Relaxed structures from a DFT study of Mo on Sb's site in Sb2S3 (Pnma)

They can include metastable forms and reference structures, such as a clean host or a free molecule. Learned potentials proposed many of the starting structures, and made any amorphous part.

A periodic cell (1 Mo, 36 S and 23 Sb atoms, charge -1, atomic moments summing to 2 μB), relaxed in r2SCAN+rVV10 with forces of up to 0.26 eV/Å left:
60
Lattice="0 0 -11.2231 0 -11.4668 0 -11.522 0 0" pbc="T T T"
Sb -3.674 -10.244 -11.15
Sb -9.612 -6.857 -10.557
Sb -5.731 -6.93 -10.464
Sb -1.871 -6.682 -10.543
S -5.82 -1.461 -10.151
S -9.698 -1.408 -10.161
S -1.972 -1.441 -10.177
S -1.704 -9.222 -9.678
S -9.734 -9.196 -9.646
S -5.755 -9.153 -9.417
Sb -3.878 -2.582 -8.911
Sb -0.069 -2.569 -8.895
Sb -7.756 -2.537 -8.899
S -7.734 -6.284 -8.734
S -3.776 -6.29 -8.719
S -11.516 -6.203 -8.75
S -7.733 -0.508 -7.394
S -3.868 -0.544 -7.396
S -0.065 -0.539 -7.384
Sb -7.689 -8.266 -7.193
Sb -3.815 -8.299 -7.197
Sb 0.001 -8.229 -7.217
S -9.65 -3.431 -6.614
S -5.794 -3.426 -6.636
S -1.955 -3.447 -6.577
S -5.737 -7.221 -5.962
S -9.609 -7.152 -5.927
S -1.904 -7.17 -5.919
Sb -9.641 -1.156 -5.634
Sb -5.806 -1.162 -5.644
Sb -1.967 -1.16 -5.634
Sb -7.713 -4.537 -4.839
Sb -3.864 -4.534 -4.805
Sb -0.022 -4.525 -4.808
S -7.736 -10.053 -4.506
S -3.803 -10.061 -4.477
S -0.018 -10.034 -4.535
S -3.904 -2.256 -3.872
S -0.025 -2.254 -3.852
S -7.717 -2.249 -3.916
Sb -1.908 -8.915 -3.259
Sb -9.631 -8.953 -3.246
Sb -5.765 -8.989 -3.204
S -5.808 -5.154 -3.07
S -1.953 -5.152 -3.07
S -9.599 -5.134 -3.074
S -5.759 -10.969 -1.717
S -9.743 -10.87 -1.598
S -1.748 -10.846 -1.585
Sb -9.577 -3.09 -1.548
Sb -5.826 -3.123 -1.529
Sb -1.95 -3.129 -1.504
S -7.654 -8.029 -0.99
S -3.854 -8.004 -0.998
S -0.016 -7.888 -1.006
S -7.715 -4.269 -0.279
S -3.834 -4.289 -0.284
S -0.014 -4.239 -0.305
Sb -7.719 -10.309 -0.001
Mo -11.506 -9.99 -0.005

A periodic cell (1 Mo, 72 S and 47 Sb atoms, charge -3, atomic moments summing to 2 μB), relaxed in r2SCAN+rVV10:
120
Lattice="0 11.4668 -11.2231 0 -11.4668 -11.2231 -11.522 0 -11.2231" pbc="T T T"
S -11.401 -0.566 -29.746
Sb -9.635 -1.152 -27.992
S -7.745 1.471 -27.01
S -7.645 -2.39 -26.107
Sb -9.627 2.53 -25.694
S -9.68 6.3 -25.509
S -9.66 -5.229 -25.427
S -9.633 0.509 -24.182
S -5.823 0.452 -24.223
Sb -9.62 -3.173 -23.968
Sb -5.78 -3.207 -24.009
S -7.685 3.405 -23.424
S -7.697 -4.276 -22.715
S -7.88 7.316 -22.676
Mo -11.424 -10.118 -22.592
Sb -7.578 1.124 -22.465
Sb -3.546 1.111 -22.39
S -10.464 10.605 -22.022
Sb -9.647 -6.869 -21.871
Sb -5.649 4.503 -21.716
Sb -9.588 4.559 -21.618
S -2.206 -1.429 -21.464
S -9.688 -1.464 -21.351
S -5.875 -1.43 -21.367
S -9.741 -9.186 -20.953
S -1.645 2.14 -20.994
S -5.747 2.275 -20.665
S -9.629 2.309 -20.62
Sb -3.932 -2.586 -20.22
Sb -11.039 9.053 -20.24
Sb -7.774 -2.54 -20.092
S -7.761 -6.313 -19.966
S -3.752 5.114 -19.988
S -3.887 -6.265 -19.907
S -7.679 5.228 -19.93
Sb -7.988 8.711 -19.881
S -3.853 -0.58 -18.58
S -7.719 -0.498 -18.601
Sb -7.666 3.181 -18.467
S -7.804 10.835 -18.546
Sb -7.729 -8.285 -18.379
Sb -3.805 3.148 -18.392
Sb -0.009 3.199 -18.417
S -9.693 -3.381 -17.87
S -5.84 -3.433 -17.768
S -1.949 -3.523 -17.743
S -5.796 7.946 -17.68
S -9.566 7.953 -17.594
S -5.842 -7.187 -17.154
S -9.659 -7.138 -17.172
S -9.607 4.311 -17.19
S -5.685 4.281 -17.202
S -1.897 4.307 -17.155
S -1.985 -7.175 -17.139
Sb -5.808 -1.137 -16.858
Sb -1.984 -1.25 -16.81
Sb -9.666 -1.156 -16.835
Sb -5.786 10.218 -16.743
Sb -7.745 -4.524 -16.014
Sb -3.947 -4.525 -16.048
Sb -3.87 6.886 -15.971
Sb -0.151 -4.603 -15.941
Sb -7.748 6.848 -15.945
S -7.685 1.516 -15.799
S -3.819 1.454 -15.772
S -0.015 1.457 -15.762
S -3.861 -10.05 -15.701
S -7.8 -2.219 -15.11
S -3.899 -2.245 -15.086
S -0.076 -2.338 -14.973
S -3.879 9.195 -15.037
Sb -9.617 2.71 -14.603
Sb -1.948 -8.892 -14.497
Sb -5.755 2.547 -14.514
Sb -1.919 2.536 -14.454
Sb -5.786 -8.964 -14.415
S -5.9 -5.088 -14.255
S -2.058 -5.216 -14.24
S -5.695 6.187 -14.189
S -1.927 6.33 -14.224
S -9.666 0.713 -13.083
S -5.777 0.529 -13.015
S -1.93 0.507 -12.957
S -1.732 -10.892 -12.916
Sb -9.749 -3.063 -12.845
Sb -2.029 -3.182 -12.705
Sb -5.934 -3.052 -12.586
Sb -1.964 8.432 -12.515
S -0.011 -7.875 -12.322
S -7.674 3.458 -12.257
S -3.862 -8.052 -12.243
S -3.866 3.422 -12.208
S -0.027 3.426 -12.184
S -3.987 -4.291 -11.488
S -0.122 -4.257 -11.468
S -0.005 7.201 -11.494
S -3.818 7.137 -11.431
Sb -7.846 1.137 -11.314
Sb -3.931 1.156 -11.219
Sb -0.006 1.16 -11.214
Sb -1.833 -6.762 -10.61
Sb -5.835 4.539 -10.436
Sb -1.962 4.553 -10.434
S -5.944 -1.485 -10.12
S -2.062 -1.452 -10.14
S -5.811 2.271 -9.47
S -1.968 2.295 -9.428
Sb -4.022 -2.56 -8.924
S -0.024 -6.276 -8.79
Sb -0.122 -2.557 -8.845
S -0.033 5.252 -8.698
S -0.128 -0.485 -7.4
S -3.985 -0.546 -7.349
Sb -3.891 3.182 -7.201
Sb -0.027 3.214 -7.203
S -2.003 -3.426 -6.586
Sb -1.997 -1.154 -5.653
Sb -0.123 -4.544 -4.75
S -0.017 1.523 -4.561
S -0.061 -2.226 -3.865

A periodic cell (1 Mo, 36 S and 23 Sb atoms, atomic moments summing to 2.5 μB), relaxed in r2SCAN+rVV10 with forces of up to 0.20 eV/Å left:
60
Lattice="0 0 -11.2231 0 -11.4668 0 -11.522 0 0" pbc="T T T"
Sb -9.627 -6.861 -10.559
Sb -5.769 -6.933 -10.484
Sb -1.898 -6.86 -10.548
S -9.671 -1.387 -10.176
S -5.801 -1.44 -10.168
S -1.937 -1.412 -10.167
S -9.756 -9.213 -9.684
S -1.766 -9.215 -9.679
S -5.766 -9.171 -9.46
Sb -7.736 -2.521 -8.924
Sb -3.864 -2.538 -8.914
Sb -0.029 -2.534 -8.907
S -7.743 -6.288 -8.75
S -0.002 -6.234 -8.763
S -3.785 -6.318 -8.743
S -7.708 -0.522 -7.382
S -3.862 -0.531 -7.381
S -0.024 -0.524 -7.371
Sb -7.691 -8.284 -7.222
Sb -3.826 -8.301 -7.189
Sb -11.506 -8.24 -7.212
S -9.614 -3.44 -6.604
S -5.779 -3.441 -6.627
S -1.934 -3.443 -6.605
S -5.757 -7.227 -5.975
S -9.595 -7.16 -5.936
S -1.902 -7.174 -5.935
Sb -9.626 -1.168 -5.632
Sb -5.787 -1.176 -5.637
Sb -1.946 -1.171 -5.629
Sb -3.836 -4.552 -4.851
Sb -7.686 -4.552 -4.85
Sb -11.519 -4.546 -4.848
S -0.021 -10.026 -4.563
S -7.734 -10.057 -4.518
S -3.814 -10.069 -4.517
S -7.687 -2.287 -3.874
S -3.865 -2.284 -3.88
S -0.013 -2.279 -3.865
Sb -5.776 -8.985 -3.256
Sb -9.64 -8.923 -3.286
Sb -1.918 -8.92 -3.289
S -9.602 -5.173 -3.095
S -5.766 -5.209 -3.101
S -1.924 -5.171 -3.098
S -5.766 -10.977 -1.758
S -9.758 -10.861 -1.64
S -1.771 -10.861 -1.631
Sb -5.757 -3.191 -1.581
Sb -9.589 -3.143 -1.587
Sb -1.921 -3.147 -1.577
S -0.001 -7.896 -1.079
S -7.664 -8.025 -1.018
S -3.869 -8.029 -1.007
S -7.683 -4.273 -0.314
S -3.821 -4.282 -0.314
S -11.509 -4.232 -0.318
Mo -11.52 -10.006 -0.073
Sb -7.736 -10.294 -0.014
Sb -3.77 -10.297 -0.009

A periodic cell (1 Mo, 72 S and 47 Sb atoms, atomic moments summing to 2.5 μB), relaxed in r2SCAN+rVV10:
120
Lattice="0 11.4668 -11.2231 0 -11.4668 -11.2231 -11.522 0 -11.2231" pbc="T T T"
Sb -11.508 3.213 -29.673
Sb -9.6 -1.171 -28.082
Sb -11.52 -4.567 -27.311
S -11.516 1.444 -27.024
S -7.675 1.443 -27.027
S -11.52 -2.3 -26.323
S -7.67 -2.3 -26.333
Sb -9.597 2.53 -25.755
S -9.592 -5.207 -25.565
S -9.601 6.262 -25.567
S -9.588 0.518 -24.229
S -5.731 0.505 -24.227
Sb -9.59 -3.18 -24.051
Sb -5.75 -3.198 -24.047
S -11.514 -7.921 -23.53
S -11.515 3.436 -23.462
S -7.662 3.433 -23.464
S -11.518 -4.253 -22.78
S -7.673 -4.287 -22.783
S -7.696 7.187 -22.773
Mo -11.509 -10.038 -22.526
Sb -11.515 1.17 -22.48
Sb -7.641 1.167 -22.483
Sb -3.748 1.165 -22.484
Sb -9.621 -6.875 -21.791
Sb -5.739 4.549 -21.706
Sb -9.588 4.558 -21.702
S -9.587 -1.438 -21.414
S -5.747 -1.441 -21.411
S -1.884 -1.409 -21.414
S -9.64 10.066 -21.417
S -9.753 -9.225 -20.915
S -1.748 2.242 -20.916
S -9.587 2.292 -20.716
S -5.735 2.291 -20.712
Sb -11.515 -2.536 -20.16
Sb -7.668 -2.543 -20.153
Sb -3.817 -2.517 -20.15
Sb -7.699 8.955 -20.155
Sb -11.518 8.933 -20.144
S -11.514 -6.252 -19.997
S -7.725 -6.298 -19.983
S -11.516 5.212 -19.955
S -3.782 5.165 -19.985
S -3.839 -6.256 -19.948
S -7.669 5.21 -19.949
S -11.518 -0.517 -18.631
S -7.674 -0.524 -18.626
S -3.831 -0.512 -18.618
S -0.001 -0.526 -18.603
S -7.691 10.959 -18.621
Sb -7.672 3.181 -18.456
Sb -7.693 -8.289 -18.43
Sb -11.511 3.193 -18.426
Sb -3.807 3.176 -18.428
S -9.599 -3.44 -17.862
S -5.751 -3.441 -17.863
S -5.767 8.031 -17.87
S -1.919 -3.442 -17.843
S -9.6 8.027 -17.844
S -9.608 -7.165 -17.172
S -5.789 -7.21 -17.187
S -1.921 -7.181 -17.169
S -9.584 4.285 -17.169
S -5.716 4.254 -17.19
S -1.894 4.298 -17.173
Sb -9.599 -1.172 -16.879
Sb -5.761 -1.178 -16.873
Sb -1.92 -1.173 -16.858
Sb -5.758 10.293 -16.878
Sb -11.519 -4.556 -16.097
Sb -7.683 -4.562 -16.095
Sb -3.838 -4.567 -16.09
Sb -7.679 6.903 -16.094
Sb -3.834 6.909 -16.098
S -3.809 -10.054 -15.759
S -11.514 1.443 -15.792
S -7.698 1.414 -15.761
S -3.833 1.443 -15.804
S -7.679 -2.294 -15.118
S -3.848 -2.303 -15.105
S -3.84 9.178 -15.124
Sb -5.746 -8.953 -14.517
Sb -1.904 -8.927 -14.522
Sb -9.607 2.539 -14.52
Sb -5.767 2.516 -14.521
Sb -1.917 2.53 -14.531
S -5.769 -5.221 -14.343
S -1.921 -5.21 -14.339
S -5.747 6.248 -14.346
S -1.917 6.265 -14.345
S -5.769 0.507 -13.007
S -1.917 0.517 -13.007
S -1.755 -10.868 -12.881
S -9.746 0.597 -12.882
Sb -9.609 -3.182 -12.822
Sb -5.772 -3.199 -12.823
Sb -1.93 -3.18 -12.827
Sb -1.915 8.285 -12.821
S -3.832 -8.032 -12.248
S -7.674 3.437 -12.249
S -3.846 3.434 -12.241
S -3.845 -4.286 -11.558
S -3.826 7.185 -11.551
S -0.001 7.18 -11.56
Sb -7.747 1.166 -11.264
Sb -3.862 1.169 -11.259
Sb -1.883 -6.873 -10.567
Sb -5.766 4.55 -10.479
Sb -1.917 4.559 -10.479
S -5.767 -1.441 -10.189
S -1.923 -1.439 -10.19
S -5.769 2.29 -9.489
S -1.919 2.293 -9.492
Sb -3.842 -2.542 -8.928
S -3.843 -0.519 -7.406
Sb -3.828 3.183 -7.229
S -1.916 -3.437 -6.642
Sb -1.917 -1.168 -5.658
S 0.001 -2.288 -3.894

A periodic cell (1 Mo, 72 S and 47 Sb atoms, atomic moments summing to 2.5 μB), relaxed in r2SCAN+rVV10:
120
Lattice="0 11.4668 -11.2231 0 -11.4668 -11.2231 -11.522 0 -11.2231" pbc="T T T"
S -11.487 -0.531 -29.797
Sb -11.429 3.207 -29.621
Sb -9.558 -1.172 -28.051
Sb -11.487 -4.569 -27.289
S -11.437 1.44 -26.997
S -7.605 1.444 -27.009
S -11.468 -2.303 -26.294
S -7.614 -2.295 -26.325
Sb -9.515 2.522 -25.715
S -9.529 -5.208 -25.548
S -9.563 6.261 -25.548
S -9.508 0.507 -24.204
S -5.663 0.492 -24.217
Sb -9.534 -3.179 -24.027
Sb -5.697 -3.211 -24.023
S -11.43 -7.938 -23.508
S -11.425 3.431 -23.433
S -7.574 3.421 -23.449
S -11.456 -4.261 -22.761
S -7.613 -4.3 -22.764
S -11.486 7.179 -22.775
S -7.661 7.196 -22.752
Mo -11.402 -10.06 -22.509
Sb -11.421 1.162 -22.458
Sb -7.529 1.157 -22.465
Sb -3.626 1.154 -22.464
Sb -9.519 -6.887 -21.77
Sb -5.618 4.539 -21.683
Sb -9.478 4.555 -21.672
S -9.524 -1.451 -21.399
S -5.696 -1.447 -21.391
S -1.853 -1.416 -21.394
S -9.629 10.082 -21.407
S -9.662 -9.235 -20.897
S -1.658 2.22 -20.914
S -9.492 2.299 -20.677
S -5.649 2.282 -20.689
Sb -7.612 -2.55 -20.135
Sb -11.458 -2.549 -20.143
Sb -3.772 -2.524 -20.124
Sb -11.475 8.938 -20.131
Sb -7.656 8.969 -20.121
S -11.435 -6.276 -19.984
S -7.649 -6.314 -19.959
S -3.687 5.145 -19.964
S -3.752 -6.25 -19.929
S -11.421 5.222 -19.933
S -7.572 5.216 -19.927
S -11.453 -0.519 -18.624
S -7.617 -0.53 -18.607
S -3.784 -0.521 -18.589
S -7.669 10.976 -18.605
Sb -7.578 3.176 -18.46
Sb -7.599 -8.295 -18.379
Sb -11.421 3.2 -18.411
Sb -3.729 3.164 -18.382
S -5.737 8.049 -17.894
S -1.877 -3.453 -17.804
S -9.541 -3.446 -17.838
S -5.7 -3.45 -17.828
S -9.559 8.026 -17.817
S -5.701 -7.206 -17.166
S -9.491 4.28 -17.151
S -5.629 4.253 -17.166
S -9.533 -7.166 -17.144
S -1.834 -7.184 -17.146
S -1.815 4.3 -17.144
Sb -9.561 -1.173 -16.87
Sb -5.715 10.297 -16.873
Sb -5.719 -1.183 -16.848
Sb -1.871 -1.18 -16.832
Sb -7.631 -4.567 -16.066
Sb -3.79 -4.571 -16.056
Sb -11.466 -4.55 -16.088
Sb -7.656 6.908 -16.088
Sb -3.791 6.906 -16.082
S -11.428 1.433 -15.782
S -3.741 1.436 -15.776
S -3.728 -10.066 -15.738
S -7.609 1.405 -15.742
S -11.475 -2.286 -15.104
S -7.631 -2.301 -15.084
S -3.803 -2.312 -15.065
S -3.802 9.187 -15.137
Sb -5.665 -8.961 -14.492
Sb -1.819 -8.936 -14.516
Sb -9.52 2.541 -14.53
Sb -5.677 2.512 -14.497
Sb -1.83 2.523 -14.492
S -5.72 -5.229 -14.307
S -1.867 -5.214 -14.305
S -5.692 6.248 -14.339
S -1.884 6.266 -14.342
S -5.678 0.504 -12.983
S -1.826 0.511 -12.971
S -1.657 -10.881 -12.865
S -9.648 0.595 -12.88
Sb -9.564 -3.176 -12.812
Sb -5.725 -3.199 -12.802
Sb -1.881 -3.176 -12.798
Sb -1.87 8.279 -12.801
S -3.754 -8.046 -12.238
S -7.585 3.432 -12.231
S -3.76 3.424 -12.21
S -3.791 -4.289 -11.533
S -3.773 7.17 -11.529
Sb -7.675 1.158 -11.252
Sb -3.781 1.163 -11.221
Sb -1.78 -6.886 -10.559
Sb -5.681 4.54 -10.452
Sb -1.81 4.556 -10.455
S -1.861 -1.453 -10.167
S -5.726 -1.443 -10.157
S -5.679 2.285 -9.455
S -1.834 2.295 -9.46
Sb -3.795 -2.554 -8.9
S -3.788 -0.512 -7.402
Sb -3.742 3.186 -7.229
S -1.863 -3.433 -6.644
Sb -1.879 -1.168 -5.657

A periodic cell (1 Mo, 72 S and 47 Sb atoms, charge +2, atomic moments summing to 0.8 μB), relaxed in r2SCAN+rVV10:
120
Lattice="0 11.4668 -11.2231 0 -11.4668 -11.2231 -11.522 0 -11.2231" pbc="T T T"
S -11.519 -0.5 -29.812
Sb -11.516 3.181 -29.482
Sb -9.597 -1.174 -28.082
S -7.715 1.479 -27.005
S -7.665 -2.3 -26.324
Sb -9.615 2.572 -25.676
S -9.593 -5.196 -25.577
S -9.605 6.274 -25.52
S -9.583 0.532 -24.19
S -5.755 0.523 -24.229
Sb -9.599 -3.174 -24.046
Sb -5.759 -3.228 -24.037
S -11.521 3.442 -23.41
S -7.648 3.451 -23.394
S -7.705 -4.303 -22.759
S -11.52 7.213 -22.726
S -7.691 7.18 -22.743
Sb -7.583 1.147 -22.46
Sb -3.671 1.209 -22.514
Sb -5.714 4.532 -21.769
Sb -9.55 -6.777 -21.613
Sb -9.578 4.591 -21.604
S -9.6 -1.443 -21.415
S -5.765 -1.425 -21.417
S -1.925 -1.396 -21.398
S -9.586 10.073 -21.402
S -9.866 -9.227 -21.043
S -1.658 2.232 -21.043
S -5.722 2.312 -20.665
S -9.587 2.319 -20.618
Sb -11.52 -2.543 -20.164
Sb -7.672 -2.533 -20.153
Sb -3.832 -2.518 -20.159
Sb -7.682 8.949 -20.159
Sb -11.515 8.976 -20.159
S -11.518 -6.268 -19.89
S -7.781 -6.317 -19.921
S -3.83 -6.243 -19.884
S -3.733 5.147 -19.921
S -7.686 5.223 -19.885
S -11.52 5.228 -19.847
S -7.683 -0.517 -18.624
S -3.845 -0.514 -18.605
Sb -7.563 3.111 -18.58
S -7.677 10.951 -18.603
Sb -11.519 3.082 -18.542
Sb -7.764 -8.364 -18.277
Sb -3.749 3.104 -18.272
S -1.925 -3.439 -17.851
S -9.603 -3.453 -17.845
S -5.775 -3.445 -17.846
S -9.592 8.026 -17.845
S -5.748 8.023 -17.838
S -5.863 -7.219 -17.218
S -5.654 4.245 -17.217
S -1.945 -7.297 -17.134
S -9.637 -7.141 -17.076
S -9.566 4.171 -17.137
S -1.874 4.326 -17.077
Sb -9.596 -1.193 -16.885
Sb -5.759 -1.182 -16.869
Sb -1.922 -1.176 -16.86
Sb -5.759 10.286 -16.865
Sb -3.844 -4.554 -16.109
Sb -0.002 -4.555 -16.097
Sb -7.688 -4.55 -16.068
Sb -7.683 6.917 -16.105
Sb -3.838 6.92 -16.058
S -11.519 1.383 -15.858
S -3.864 -10.075 -15.765
S -7.659 1.389 -15.761
S -3.808 1.478 -15.776
S 0 1.482 -15.74
S -7.678 -2.288 -15.087
S -3.858 -2.302 -15.11
S -0.003 -2.3 -15.096
S -3.845 9.183 -15.079
Sb -1.93 -8.775 -14.909
Sb -9.593 2.695 -14.91
Sb -5.763 -8.919 -14.49
Sb -5.76 2.548 -14.491
S -1.933 -5.197 -14.355
Sb -1.907 2.574 -14.447
S -5.761 -5.238 -14.335
S -5.757 6.227 -14.329
S -1.912 6.276 -14.291
S -5.769 0.525 -13.002
S -1.934 0.532 -12.967
S -1.674 -10.73 -12.867
S -9.848 0.733 -12.86
Sb -9.605 -3.167 -12.784
Sb -5.768 -3.228 -12.812
Sb -1.933 -3.177 -12.821
Sb -1.918 8.303 -12.779
S 0.001 -7.746 -12.68
S -3.875 -7.969 -12.226
S -7.649 3.504 -12.212
S -3.868 3.45 -12.169
Mo -0.002 -9.61 -11.637
S -0.004 -4.25 -11.559
S -3.826 -4.304 -11.534
S -3.828 7.184 -11.517
Sb -7.857 1.209 -11.286
Sb 0.001 1.16 -11.264
Sb -3.939 1.146 -11.236
Sb -5.792 4.538 -10.534
Sb -1.944 -6.777 -10.368
Sb -1.931 4.591 -10.385
S -5.755 -1.43 -10.194
S -1.924 -1.444 -10.192
S -5.786 2.314 -9.435
S -1.928 2.321 -9.395
Sb -3.844 -2.535 -8.929
S -3.842 -0.518 -7.399
S -0.003 -0.528 -7.407
Sb -3.95 3.112 -7.356
S -1.92 -3.45 -6.618
Sb -1.919 -1.19 -5.662
Sb -0.003 -4.537 -4.807
S 0 -2.265 -3.859

A periodic cell (72 S and 48 Sb atoms), relaxed in r2SCAN+rVV10:
120
Lattice="0 11.4668 -11.2231 0 -11.4668 -11.2231 -11.522 0 -11.2231" pbc="T T T"
Sb -11.516 3.183 -29.605
Sb -9.599 -1.191 -28.076
S -7.696 1.418 -26.994
S -7.681 -2.309 -26.315
Sb -9.609 2.527 -25.721
S -9.601 -5.232 -25.555
S -9.6 6.244 -25.545
S -9.604 0.511 -24.197
S -5.775 0.503 -24.208
Sb -9.606 -3.216 -24.034
Sb -5.768 -3.206 -24.032
S -7.68 3.439 -23.426
S -7.683 -4.309 -22.765
S -7.682 7.166 -22.763
Sb -3.821 1.153 -22.469
Sb -7.661 1.171 -22.445
Sb -9.603 -6.919 -21.692
Sb -5.747 4.55 -21.691
Sb -9.589 4.564 -21.656
S -9.602 -1.462 -21.395
S -5.766 -1.453 -21.395
S -1.921 -1.448 -21.392
S -9.596 10.018 -21.392
S -9.607 -9.197 -20.728
S -9.596 2.301 -20.671
S -5.761 2.287 -20.692
S -1.912 2.269 -20.729
Sb -11.519 -2.559 -20.131
Sb -7.68 -2.556 -20.13
Sb -3.842 -2.55 -20.131
Sb -11.518 8.921 -20.132
Sb -7.672 8.917 -20.131
S -7.696 -6.271 -19.941
S -3.85 -6.244 -19.925
S -7.671 5.222 -19.924
S -3.825 5.196 -19.941
S -7.682 -0.537 -18.604
S -3.843 -0.535 -18.602
S 0 -0.532 -18.6
S -7.679 10.93 -18.6
Sb -7.679 -8.282 -18.409
Sb -11.518 3.189 -18.428
Sb -7.674 3.19 -18.418
Sb -3.832 3.186 -18.408
S -5.76 -3.451 -17.838
S -1.921 -3.453 -17.844
S -9.598 -3.45 -17.836
S -9.599 8.013 -17.843
S -5.759 8.014 -17.836
S -9.603 -7.183 -17.141
S -5.779 -7.185 -17.147
S -1.926 -7.191 -17.143
S -9.592 4.276 -17.142
S -5.738 4.283 -17.147
S -1.913 4.284 -17.14
Sb -9.602 -1.187 -16.852
Sb -5.763 -1.184 -16.852
Sb -1.921 -1.191 -16.852
Sb -5.755 10.281 -16.848
Sb -7.681 -4.569 -16.08
Sb -3.841 -4.573 -16.084
Sb -0.001 -4.574 -16.086
Sb -7.683 6.894 -16.082
Sb -3.845 6.895 -16.079
S -3.86 -10.046 -15.777
S -7.663 1.422 -15.777
S -3.828 1.418 -15.771
S -0.001 1.437 -15.769
S -7.68 -2.303 -15.091
S -3.842 -2.308 -15.094
S -0.001 -2.311 -15.095
S -3.843 9.161 -15.089
Sb -5.774 -8.95 -14.524
Sb -1.932 -8.934 -14.53
Sb -9.596 2.534 -14.53
Sb -5.753 2.518 -14.524
Sb -1.919 2.528 -14.497
S -5.759 -5.224 -14.328
S -1.921 -5.232 -14.333
S -5.761 6.24 -14.326
S -1.919 6.244 -14.322
S -1.939 -10.962 -12.999
S -9.58 0.506 -13
S -5.745 0.504 -12.985
S -1.915 0.511 -12.975
Sb -9.603 -3.201 -12.804
Sb -5.762 -3.206 -12.807
Sb -1.922 -3.217 -12.811
Sb -1.924 8.266 -12.803
S -3.853 -8.037 -12.215
S 0 -8.045 -12.248
S -7.67 3.43 -12.215
S -3.84 3.44 -12.203
S 0 3.436 -12.21
S -3.843 -4.31 -11.542
S -0.002 -4.31 -11.544
S -3.843 7.166 -11.54
S 0 7.176 -11.535
Sb -0.001 -10.3 -11.249
Sb -7.705 1.153 -11.247
Sb -3.862 1.172 -11.223
Sb 0 1.168 -11.243
Sb -1.913 -6.918 -10.467
Sb -5.769 4.55 -10.466
Sb -1.925 4.565 -10.436
S -5.753 -1.452 -10.172
S -1.919 -1.462 -10.172
S -5.758 2.288 -9.469
S -1.922 2.303 -9.448
Sb -3.835 -2.555 -8.906
S 0 -6.279 -8.715
S 0.001 5.226 -8.692
S -3.842 -0.537 -7.379
S -0.002 -0.539 -7.381
Sb -3.839 3.19 -7.197
S -1.923 -3.451 -6.611
Sb -1.917 -1.187 -5.628
Sb -0.001 -4.57 -4.845
S -0.001 1.424 -4.535
S -0.001 -2.301 -3.864

A periodic cell (1 Mo, 36 S and 23 Sb atoms, charge +2, atomic moments summing to 0.9 μB), relaxed in r2SCAN+rVV10 with forces of up to 0.17 eV/Å left:
60
Lattice="0 0 -11.2231 0 -11.4668 0 -11.522 0 0" pbc="T T T"
S -10.381 -0.823 -10.568
Sb -5.529 -6.966 -10.508
Sb -1.674 -6.992 -10.537
Sb -9.416 -6.896 -10.509
S -2.197 -1.46 -10.141
S -5.837 -1.542 -10.034
S -1.546 -9.413 -9.753
S -9.616 -9.242 -9.68
S -5.607 -9.284 -9.542
Sb -0.128 -2.244 -9
Sb -3.935 -2.688 -8.861
S -7.558 -6.359 -8.754
S -3.609 -6.464 -8.732
S -11.419 -6.302 -8.725
Sb -7.655 -2.549 -8.605
S -3.935 -0.622 -7.322
S -7.881 -0.46 -7.326
S -0.136 -0.449 -7.268
Sb -7.58 -8.352 -7.195
Sb -3.741 -8.442 -7.155
Sb -11.37 -8.334 -7.234
S -6.053 -3.39 -6.777
S -1.968 -3.491 -6.571
S -9.719 -3.48 -6.505
S -5.624 -7.279 -5.984
S -9.481 -7.21 -5.977
S -1.81 -7.307 -5.845
Sb -5.875 -1.167 -5.595
Sb -2.071 -1.222 -5.596
Sb -9.749 -1.209 -5.51
Sb -0.116 -4.546 -4.89
Sb -7.856 -4.593 -4.763
Sb -3.918 -4.642 -4.693
S -11.377 -10.034 -4.559
S -3.703 -10.093 -4.497
S -7.587 -10.032 -4.515
S -4.044 -2.315 -3.921
S -7.762 -2.318 -3.803
S -0.112 -2.339 -3.776
Sb -1.759 -8.868 -3.464
Sb -5.653 -8.957 -3.251
Sb -9.483 -8.826 -3.308
S -9.688 -5.228 -3.054
S -2.065 -5.211 -3.056
S -5.845 -5.253 -3.004
S -9.592 -10.817 -1.759
S -5.652 -10.988 -1.741
S -1.561 -10.902 -1.61
Sb -9.706 -3.166 -1.612
Sb -5.862 -3.239 -1.467
Sb -2.029 -3.177 -1.473
S -11.336 -8.024 -1.073
S -7.548 -8.036 -1.007
S -3.718 -8.038 -1.041
S -0.11 -4.265 -0.302
Mo -11.412 -10.214 -0.195
S -3.904 -4.353 -0.208
S -7.81 -4.25 -0.239
Sb -7.623 -10.312 -0.022
Sb -3.743 -10.274 -0.015
